First-principles data

GGA-PBE gives InAl₂NAs₂ [I-4m2, No. 119] a volume of 20 Å³ per atom.
GGA-PBEsol predicts that delafossite ScCuO₂ [R-3m, No. 166] has a volume of 13 Å³ per atom. When it is measured, the volume is 12.75 Å³/atom (diffraction).
PET-MAD-S 1.6+D3(BJ) (machine-learned potential) predicts that CaO has a volume of 14 Å³ per atom. Experimentally, CaO (Fm-3m) has a volume of 13.94 Å³/atom (298 K, diffraction).
GGA-PBEsol predicts that B1 RbI has a volume of 49 Å³ per atom. In the lab, it shows a volume of 49.21 Å³/atom (diffraction).
EAM (force field) gives TiAl [P-3m1] (remark: doubtful: it relaxed to a cell whose proportions differ from the given one's by over 8%) a volume of 18 Å³ per atom.
GGA-PBE gives MgZnSe₂ [R-3m, No. 166] (+1% (0001) biaxial strain) a volume of 20 Å³ per atom.
GGA-PBEsol gives full-Heusler TiNi₂Sn a volume of 14 Å³ per atom. In the lab, it shows a volume of 14.11 Å³/atom (diffraction).
PET-OMAD-S (machine-learned potential) gives Pb₂TeSe [P4/mmm, No. 123] a volume of 31 Å³ per atom.
r²SCAN+rVV10 predicts that hcp Cd [P63/mmc] has a volume of 21 Å³ per atom. Measurements on Cd (P63/mmc) find a volume of 21.59 Å³/atom (diffraction).
GGA-PBEsol gives D022 TiAl₃ [I4/mmm, No. 139] a volume of 16 Å³ per atom.
GGA-PBE predicts that Ag has a volume of 18 Å³ per atom. Measurements on Ag (Fm-3m) find a volume of 17.06 Å³/atom (diffraction).
WC predicts that hexagonal diamond Si has a volume of 20 Å³ per atom. Experimentally, Si (Fd-3m) has a volume of 20.02 Å³/atom (300 K, diffraction).